formula; space group; case; theory; remark; result; measured
SrBiAsO6; P312; -; PET-OMAD-S (machine-learned potential); without LO-TO splitting; maximum zone-center phonon frequency (no LO-TO splitting) 630 cm-1; -
RuPb4P4; P1; -; SOGGA11; -; formation enthalpy 0.02 eV atom⁻¹; -
TiRuTe; F-43m; on the lattice of ZrRuTe; HSE12; -; calculated lowest direct bandgap 1.474 eV; -
Nb5Mo3; P4/mmm; at 1.5 GPa; mBEEF; -; density of states within about 0.2 eV of the Fermi energy 0.701 states/eV per atom; -
Li2ScTlS2Se2; P1; -; evGW0@r2SCAN; -; calculated Eg 3.31 eV; -
Ta3Ru2In3; P-62m; -; hybrid DFT (HSE06); -; density of states within about 0.2 eV of the Fermi energy 0.296 states/eV per atom; -
HfAu; P4/nmm; -; DFT (r2SCAN); -; formation enthalpy -0.60 eV atom⁻¹; -
CdIn2GeSb4; I-42m; -; SG4; -; "elastic stiffness coefficient c44 25.89 GPa; largest normal-mode wavenumber at the simulation cell's Brillouin-zone center 212.4 cm-1; Poisson's ratio νH in the Hill approximation 0.311; vL (polycrystal) 3.534 km/s; speed of sound (shear waves, polycrystal) 1.851 km/s; elastic Debye temperature θD 192.7 K"; -
IrAgCu2; Pmm2; -; r2SCAN+SOC; -; average volume per atom 13.8 Å3/atom; -
MgIrZn; Imma; -; hybrid DFT (HSE06); -; calculated Eg 0.00 eV; -
Ge4Te4SSe3; Cm; -; DFT (LDA); -; calculated Eg 0.00 eV; -
LaCr2Si2C; P4/mmm; -; hybrid DFT (HSE06); -; calculated Eg 0.00 eV; -
SrMgIn2Zn2; P-3m1; -; PET-OMAD-S (machine-learned potential); -; lowest optical phonon frequency at Γ (imaginary shown as negative) 47.42 cm-1; -
MoAs2 (molybdenum diarsenide); C2/m; -; optPBE-vdW; -; density of states within about 0.2 eV of the Fermi energy 0.405 states/eV per atom; -
Mo2ReSSe5; Cm; -2.4% biaxial strain in the (001) plane, other dimensions held; rVV10; -; "density of states within about 0.2 eV of the Fermi energy 0.426 states/eV per atom; half-trace of the in-plane stress tensor (compression negative) -4.462 GPa"; -
MgAl2O4 (magnesium aluminate); Cmcm; +2.25% uniaxial strain along [100]; DFT (r2SCAN); without LO-TO splitting; maximum zone-center phonon frequency (no LO-TO splitting) 807 cm-1; unstrained MgAl2O4 (cubic spinel, Fd-3m): highest zone-centre phonon = 768 cm⁻¹ (single crystal, confocal Raman)
Ni4Ag; R-3m; on the lattice of Pd4Ag; DFT (r2SCAN); "doubtful: the run may have ended in a false, metastable or unconverged electronic or spin state; without LO-TO splitting"; maximum zone-center phonon frequency (no LO-TO splitting) 258 cm-1; -
Zr4AsP; Imma; -; MACE-MPA-0 (machine-learned potential); -; "speed of sound (shear waves, polycrystal) 3.102 km/s; elastic Debye temperature θD 389.9 K"; -
MgZn7SSe7; P3m1; -; DFT (PBEsol); without LO-TO splitting; maximum zone-center phonon frequency (no LO-TO splitting) 335 cm-1; -
La6MoO12; R-3; +1.5% biaxial strain in the (10-10) plane; DFT (r2SCAN); -; total (electronic + ionic) dielectric constant 35.4; -
NaAlS2; R-3m; on the lattice of AgAlS2; vdW-DF2; -; calculated Eg 1.43 eV; -
In2Al5As4P3; R3m; -; DFT (r2SCAN); -; total (electronic + ionic) dielectric constant 10.8; -
In4As3Sb; R3m; -; PET-MAD-S 1.6 (machine-learned potential); -; formation enthalpy -0.33 eV atom⁻¹; -
GdTaO4 (gadolinium tantalate); P2/c; +2% biaxial strain in the (001) plane, other dimensions held; hybrid DFT (HSE06); -; calculated Eg 5.76 eV; -
HfZrSi; Ima2; -; PET-OMat-S (machine-learned potential); -; average volume per atom 19.1 Å3/atom; -
Be2PN3; Cmc21; -; DFT (PBEsol); -; "speed of sound (shear waves, polycrystal) 7.515 km/s; elastic Debye temperature θD 1243 K"; -
K2HfCl4Br2; I4/m; on the lattice of Rb2HfCl4Br2; DFT (PBEsol); without LO-TO splitting; maximum zone-center phonon frequency (no LO-TO splitting) 305 cm-1; -
HfRhPtGa; I-4m2; -; DFT (r2SCAN); -; average volume per atom 15.7 Å3/atom; -
Nb3WMo4; P4/mmm; -; DFT (PBEsol); -; "density of states within about 0.2 eV of the Fermi energy 0.544 states/eV per atom; VRH shear modulus G 97.47 GPa; Young's modulus E in the Hill approximation 258.5 GPa; elastic stiffness coefficient c11 430.1 GPa; elastic stiffness coefficient c12 159.2 GPa; elastic stiffness coefficient c13 157.1 GPa"; -
In3GaN2SbAs; Cm; -; DFT (LDA); doubtful: it includes the strain energy of another functional's geometry; formation enthalpy -0.05 eV atom⁻¹; -
NiAs-type magnesium selenide; -; -; DFT (PBEsol); -; total (electronic + ionic) dielectric constant 15.5; -
Mg2TaO3; C2/m; -; LAK; -; density of states within about 0.4 eV of the Fermi energy 0.297 states/eV per atom; -